Computed values

hcp titanium; r²SCAN; average DOS within approximately ±0.2 eV of the Fermi level 0.906 states/eV per atom; Hill shear modulus 52.05 GPa; isotropic Young's modulus in the Voigt–Reuss–Hill (VRH) scheme 136.1 GPa; stiffness matrix element C11 187.2 GPa; stiffness matrix element C12 89.78 GPa; stiffness matrix element C13 77.02 GPa; vs experiment: shear modulus = 44.8 GPa (99.0% Ti), Young's modulus = 103 GPa, C11 = 162 GPa (hcp alpha, single crystal, ultrasonic), C12 = 92 GPa (hcp), C13 = 69 GPa (α, hexagonal close-packed, single crystal, 298 K, adiabatic)
rock-salt zirconium monocarbide, +1.6% (110) biaxial strain; r²SCAN; average DOS within approximately ±0.2 eV of the Fermi level 0.134 states/eV per atom; energy relative to the unstrained structure 10.39 meV atom⁻¹; average in-plane stress (tensile positive) 7.843 GPa
ScIn2GaN4 (P3m1); PBE; m_h* (harmonic average over directions) 0.650 m_e
ordered Ge0.9375Si0.0625 (Pm); Tersoff (force field); volume per atom 22.5 Å³ per atom
FeCo4Ni (P3m1), +0.5% (0001) biaxial strain; r²SCAN; magnetization M 1.70 μB/atom
rock-salt TaC (Fm-3m); SevenNet-l3i5 (machine-learned potential); bulk modulus B_0 326 GPa; vs experiment: bulk modulus = 283 GPa (rock salt, single crystal, from measured single-crystal elastic constants)
Al2B3N3P2 (Cm), at a pressure of 15 GPa; r²SCAN (remark: doubtful); electron effective mass 0.48 m_e
La3AlC (Pm-3m), +3% (001) biaxial strain, out-of-plane dimension fixed; r²SCAN; average DOS within approximately ±0.2 eV of the Fermi level 0.583 states/eV per atom
Hf2Sn2SeS7 (P1); HSE06@PBE (remark: doubtful: the step to a band edge, which was taken from another method's bands, may not hold here); calculated bandgap 0.57 eV
Cu2GaAlTe4 (I-4); PET-OMat-S (machine-learned potential); volume per atom 28.1 Å³ per atom
InGa2Al3N6 (Cm); PBE; volume per atom 11.8 Å³ per atom
rhombohedral KNbO3 (R3m); PET-OMat-S (machine-learned potential); volume per atom 13.7 Å³ per atom; vs experiment: KNbO3 (P4mm): volume = 12.98 Å³/atom (diffraction)
LaCeBr6 (P-6); PBE; volume per atom 32.0 Å³ per atom
PbZrO3 (P4mm); LDA; m_h* (harmonic average over directions) 0.526 m_e
FeIrMn2 (Fm-3m), +1% uniaxial strain along [001]; PBE; volume per atom 12.8 Å³ per atom
ordered Ga0.8Al0.2P (R3m); GFN1-xTB (tight binding); volume per atom 22.3 Å³ per atom